Calculated properties

intermetallic Fe6Co (R-3m, no. 166); MACE-MPA-0 (machine-learned potential); stiffness matrix element C44: 90.11 GPa; Voigt-Reuss-Hill Poisson ratio ν_VRH: 0.292; speed of sound (longitudinal, polycrystalline): 6.659 km s⁻¹; shear sound speed (polycrystalline): 3.608 km s⁻¹; Debye characteristic temperature from elastic data: 526.2 K
ordered BaS0.25Se0.75 (Cmmm, no. 65); r2SCAN+rVV10; average volume per atom: 35.2 Å3/atom
intermetallic TiTaCo3Ag (R3m, no. 160), at the lattice parameters of TiTaCo3Cu; r2SCAN; average DOS within approximately ±0.2 eV of the Fermi level: 1.082 states/eV per atom
Fe2AsI (R3m, no. 160); rev-vdW-DF2 (remark: doubtful: the run may have ended in a false, metastable or unconverged electronic or spin state); a: 3.623 angstrom; lattice parameter c: 22.02 angstrom; mass per unit volume: 6.237 g cm⁻³; mean nearest-neighbour distance: 2.469 angstrom; minimum first-shell distance around As: 2.386 angstrom; maximum distance from As to its first-shell neighbors: 2.431 angstrom
lithium ytterbium manganese phosphide LiYbMn2P2 (P-3m1, no. 164); r2SCAN+rVV10 (remark: not the ground state; doubtful); heat of formation: -0.65 eV per atom
DyPdAl2 (Cmcm); MACE-MPA-0 (machine-learned potential); bulk modulus B: 90 GPa
cesium lithium chromium hydride Cs2LiCrH6 (P-3m1, no. 164), FM state; r2SCAN; maximum local spin moment: 3.012 μB
lead cadmium mercury selenide PbCd2HgSe4 (Ama2, no. 40); PBEsol; harmonic mean of the directional hole effective masses: 0.762 m_0; ΔE vs. I-42m order: 0.666 meV atom⁻¹
hafnium tin oxide HfSnO4 (P-4m2, no. 115), P = 9 GPa; PBEsol+SOC; calculated minimum direct band gap: 2.299 eV
ordered Sc0.75Al0.25N (P2/m, no. 10), +1.5% (100) biaxial strain, out-of-plane dimension fixed; PBEsol; strain-induced change in total energy: 7.429 meV atom⁻¹; ⟨σ_∥⟩ (tension positive): 7.554 GPa
CI2Se4 (Pna21, no. 33), P = 6 GPa; vdW-DF3-opt1; harmonic mean of the directional hole effective masses: 1.607 m_0
MoCoPd2 (P4/mmm); MS1; average DOS within approximately ±0.2 eV of the Fermi level: 1.144 states/eV per atom; mean Fermi velocity ⟨v_F⟩: 2.642 10⁵ m/s; spin polarization around the Fermi energy: 18.29 %; maximum local spin moment: 1.697 μB
Al7PAs2Sb4 (R3m, no. 160), at the lattice parameters of Ga7PAs2Sb4; r2SCAN; calculated band gap: 0.78 eV
MgHg2Zn2S5 (C2221); LDA; harmonic mean of the directional hole effective masses: 0.326 m_0
intermetallic Pt6Mn5Ru (C2/m, no. 12); r2SCAN (remark: not the ground state; doubtful); calculated band gap: 0.00 eV
intermetallic YScGa6 (P4/mmm, no. 123); N12; average volume per atom: 17.4 Å3/atom
Sc2Bi4O9 (C2/m); r2SCAN; average electron effective mass: 1.32 m_0
SrTeWO6 (P3, no. 143), at the lattice parameters of BaTeWO6; MS2; average electron effective mass: 1.79 m_0
iron silicide Fe6Si (R-3m, no. 166), FM state; optPBE-vdW; average volume per atom: 11.3 Å3/atom
magnesium lanthanum zirconium oxide MgLa2ZrO6 (R-3, no. 148), +1.5% (0001) biaxial strain; MACE-MPA-0 (machine-learned potential); strain-induced change in total energy: 6.078 meV atom⁻¹; ⟨σ_∥⟩ (tension positive): 4.742 GPa
Li2SiF6 (P321, no. 150); r2SCAN; heat of formation: -3.38 eV per atom [expt.: formation enthalpy = -688.1 kcal/mol (298 K)]
scandium molybdenum hafnium nitride Sc3MoHf3N8 (R-3m, no. 166); MACE-MPA-0 (machine-learned potential); average volume per atom: 11.9 Å3/atom
barium titanium sulfide BaTiS4 (C2/c, no. 15); r2SCAN (remark: doubtful); harmonic mean of the directional hole effective masses: 1.148 m_0
intermetallic Ti3Ni4 (I4/mmm, no. 139); HSE06; average volume per atom: 12.9 Å3/atom [expt.: Ti3Ni4 (R-3): volume = 13.03 Å³/atom (293 K, diffraction)]
Ga2Al3BAs6 (Cm, no. 8), +2.4% (010) biaxial strain, out-of-plane dimension fixed; LAK; average electron effective mass: 0.18 m_0
Sr3SiN3 (R-3, no. 148); TASK; harmonic mean of the directional hole effective masses: 0.847 m_0
TiMoSiC3 (P3m1, no. 156); mBEEF; calculated band gap: 0.00 eV
CdZn5S5Se (P3m1); HSE06; calculated band gap: 2.41 eV
Ta3WB3 (R3m), +2.25% uniaxial strain along [0001], other dimensions held; r2SCAN; average DOS within approximately ±0.2 eV of the Fermi level: 0.385 states/eV per atom; strain-induced change in total energy: 7.953 meV atom⁻¹; uniaxial stress (+ tensile, − compressive): 8.877 GPa
DyCu2Ga2 (I4/mmm); r2SCAN; net spin moment: 1.01 μB per atom
intermetallic VCo2Pb (I4/mmm, no. 139), at the lattice parameters of VCo2Ge; HSE12s; average DOS within approximately ±0.2 eV of the Fermi level: 0.574 states/eV per atom; spin polarization around the Fermi energy: -57.96 %; maximum local spin moment: 1.814 μB
intermetallic SrZrIrAl (F-43m, no. 216); PBEsol (remark: doubtful); total (electronic + ionic) dielectric constant: 49.7